Simulation summary

DFT (PBEsol) run on Pb2NiWO6 (space group Fm-3m) (remark: doubtful) finished: hole mass (harmonic mean over directions) = 0.718 m_e
DFT (PBE) run on Nb₃CN₂ (space group Immm) (remark: doubtful: it includes the strain energy of another functional's geometry) finished: formation energy = -0.9 eV per atom
DFT-LDA run on Rb2Al2As2O7 (space group Imm2), N substituting for O (3-fold site), 14.3% N finished: calculated widest gap near the Fermi level = 2.805 eV, calculated gap between filled and empty levels = 0.204 eV
DFT (PBEsol) run on Pb₃Si₂C₃, neutral vacant C site (site 1 of 3) in a sheet, 32-atom cell, from the pure elements (remark: doubtful: it includes the strain energy of another functional's geometry) finished: formation energy = -2.0 eV
DFT (PBE) run on 2H-CuInO2 (space group P63/mmc) finished: calculated smallest direct gap = 0.589 eV
MACE-MPA-0 (machine-learned potential) run on Ge₂Sc₃BiSe₄Te₄ (space group Pmm2) (remark: doubtful: the cell and its end members may not have kept one structure) finished: energy of mixing from GeSc2Se2Te2 and GeBi2Se2Te2 in the Pmm2 structure = -3.175 meV/atom
vdW-DF-cx run on Zr₂WTiSe₈ (space group P2/m), sheet, 2 layers finished: density of states within about 0.2 eV of the Fermi level = 0.542 states/eV per atom
DFT (PBEsol) run on PtAg2H2 (space group C2/m) finished: density of states within about 0.4 eV of the Fermi level = 0.165 states/eV per atom
PW91 run on RuPb2 (space group P42/mnm), (100) surface, 6.7 Å film finished: density of states within about 0.2 eV of the Fermi level = 0.570 states/eV per atom
DFT (PBE) run on TaWS₄ (space group Cm) (remark: doubtful: it includes the strain energy of another functional's geometry) finished: formation energy = -1.0 eV per atom
DFT (PBE) run on Sn₃SiGe₄ (space group P3m1), Sb-on-Ge substitution (next to 1 Ge and 3 Si), 6.25% Sb finished: calculated gap between filled and empty levels = 0.000 eV
DFT (PBEsol) run on SiGe₃N₄O₂ (space group P1) finished: bulk modulus = 88 GPa
r2SCAN meta-GGA run on Co2FeSi (space group Fm-3m), (110) surface, 7.8 Å film finished: magnetic moment = 1.4 μB per atom
DFT-LDA run on GaAlP₂ (space group P3m1), (11-20) surface, 3.8 Å film finished: electron affinity = 4.1 eV
DFT (PBE) run on GaAl₅P₂As₄ (space group Cm), (010) surface, 6.0 Å film finished: mean distance to the nearest neighbour = 2.402 Å, distance between the film's outermost nuclei = 4.591 Å, shortest distance between two atoms = 2.343 Å
DFT (PBEsol) run on Al₃P₂As (space group P3m1) finished: volume = 21 Å³ per atom
DFT (PBE) run on W₂MoN₃ (space group P3m1), Zr-on-W substitution (site 1 of 4), 25% Zr finished: lattice constant a = 3.043 Å, lattice constant c = 18.60 Å, mean distance from the doped site to its 4 nearest neighbours = 2.104 Å, change in volume per atom = 4.897 %
DFT (PBEsol) run on PbSnS2 (space group R-3m) finished: volume = 25 Å³ per atom
DFT (PBEsol) run on body-centered tetragonal In, (101) surface, 16.6 Å film finished: density of states within about 0.2 eV of the Fermi level = 0.508 states/eV per atom
r²SCAN+rVV10 run on MgYLu (space group C2) finished: calculated band gap = 0.0 eV
DFT (PBE) run on Ca2CuO2Cl2 (space group I4/mmm), (100) surface, 7.7 Å film finished: surface energy = 0.8 J/m²
WC run on CdZnSeTe (space group R3m), (11-20) surface, 6.4 Å film finished: electron affinity = 3.9 eV
r2SCAN meta-GGA run on B1 PbTe, neutral antisite Te on the Pb sublattice, 32-atom cell, Te-rich (remark: doubtful) finished: formation energy = 1.1 eV
DFT (PBEsol) run on YLuSe2F2 (space group R-3m) finished: electron effective mass = 0.51 electron masses
r2SCAN meta-GGA run on Pd₂TeSe₃ (space group P2₁), sheet, 1 layer (remark: doubtful) finished: electron affinity = 3.9 eV
DFT (PBEsol) run on TiSiC₂ (space group P3m1), neutral vacant Si site (site 3 of 4), 48-atom cell, from the pure elements finished: formation energy = 7.5 eV
LAK run on wurtzite AlAs (space group P63mc), (10-10) surface, 3.5 Å film (remark: doubtful: it includes the strain energy of another functional's geometry) finished: surface energy = 0.6 J/m²
DFT (PBEsol) run on NiCu2 (space group Immm) finished: volume = 11 Å³ per atom
DFT (PBE) run on BaCr₂As₂ (space group I4/mmm) (remark: not the ground state) finished: density of states within about 0.2 eV of the Fermi level = 0.707 states/eV per atom, spin polarisation near the Fermi level = -23.10 %, largest spin moment on one atom = 2.239 μB; vs measured: ordered moment 1.88 μB (for Cr, at 2 K, by neutron diffraction, on a powder)
r²SCAN+rVV10 run on orthorhombic V₂O₅ (space group Pmmn), sheet, 2 layers finished: electron affinity = 6.9 eV; vs measured: V2O5 (Pmmn): electron affinity 6.46 eV
EAM (force field) run on CoCuAl₂ (space group Cmme) (remark: doubtful: it relaxed to a cell whose proportions differ from the given one's by over 8%) finished: lowest optical phonon at the zone centre (negative if imaginary) = 102.8 cm⁻¹
vdW-DF2 run on Ga₂TeSe (space group R3m), sheet, 1 layer (remark: doubtful) finished: ionization energy = 5.1 eV